Simulation summary

zinc-blende CdSe (F-43m) by DFT-r2SCAN => V/N 29 Å^3/atom; vs experiment: CdSe (P63mc): volume 28.05 Å³/atom (diffraction)